| crystal | space group | system | measured | theory | remark | result |
|---|---|---|---|---|---|---|
| gold tin antimonide AuSnSb | P2_13 | substitutional germanium on the antimony site, on 1 of 8 sublattice sites | - | r2SCAN meta-GGA | - | cell parameter a 6.661 angstrom; avg. dopant–NN distance (4 neighbors) 2.672 angstrom; volume change per atom -1.185 % |
| Heusler Co2FeGa | - | - | a = 5.741 Å (polycrystal, 295 K, powder X-ray diffraction) | DFT (PBEsol) | - | cell parameter a 5.660 angstrom |
| tantalum molybdenum sulfide TaMoS4 | R3m | substitutional antimony on the tantalum site, on 1 of 4 sublattice sites | - | r²SCAN+D3(BJ) | - | cell parameter a 3.291 angstrom; c lattice constant 36.63 angstrom; avg. dopant–NN distance (6 neighbors) 2.591 angstrom; volume change per atom 3.135 % |
| Mn-Fe-Ni compound Mn3Fe3Ni | R3m | substitutional copper on the iron site (next to 6 Fe, 5 Mn and 3 Ni), on 1 of 12 sublattice sites | - | DFT (PBEsol) | doubtful | cell parameter a 3.961 angstrom; c lattice constant 16.92 angstrom; avg. dopant–NN distance (14 neighbors) 2.599 angstrom; volume change per atom 0.440 % |
| Cu3V2O8 (copper(II) orthovanadate) | P2_1/c | - | a = 6.253, b = 8.002, c = 6.377 Å (powder X-ray diffraction, on the paper's own axes) | r2SCAN meta-GGA | not the ground state | cell parameter a 6.224 angstrom; b lattice parameter 7.936 angstrom; c lattice constant 6.437 angstrom; angle β between the conventional lattice vectors a and c 110.3 degrees |
| La-Rh-Pd-Ga compound LaRhPdGa2 | I-4m2 | substitutional gold on the palladium site, on 1 of 5 sublattice sites | - | r2SCAN meta-GGA | - | cell parameter a 4.243 angstrom; c lattice constant 10.66 angstrom; avg. dopant–NN distance (4 neighbors) 2.556 angstrom; volume change per atom 0.432 % |
| Pt3S5Se5Zr2 | P3m1 | substitutional arsenic on the selenium site (site 5 of 5), on 1 of 15 sublattice sites | - | r²SCAN+D3(BJ) | - | cell parameter a 3.671 angstrom; c lattice constant 27.36 angstrom; avg. dopant–NN distance (3 neighbors) 2.674 angstrom; volume change per atom -1.850 % |
| Al2As2InSb | I-4m2 | - | - | HSE06 hybrid DFT | - | cell parameter a 4.229 angstrom; c lattice constant 17.97 angstrom; volumetric mass density 4.551 g/cm^3; nearest-neighbor distance averaged over all atoms 2.547 angstrom; minimum interatomic distance 2.501 angstrom |
| SnHgS2 | P-3m1 | - | - | r2SCAN meta-GGA | - | cell parameter a 3.658 angstrom; c lattice constant 9.222 angstrom |
| Sc-Ni-Cu compound ScNiCu | I4mm | - | - | r2SCAN meta-GGA | - | cell parameter a 3.202 angstrom; c lattice constant 8.344 angstrom |
| yttrium zirconium nitride Y5Zr3N8 | R-3m | substitutional bismuth on the zirconium site, on 1 of 6 sublattice sites | - | r2SCAN meta-GGA | - | cell parameter a 6.779 angstrom; c lattice constant 16.61 angstrom; avg. dopant–NN distance (6 neighbors) 2.472 angstrom; volume change per atom 2.264 % |
| vanadium niobium molybdenum oxide VNbMo2O10 | P4mm | - | - | r2SCAN meta-GGA | - | cell parameter a 6.857 angstrom; c lattice constant 4.068 angstrom |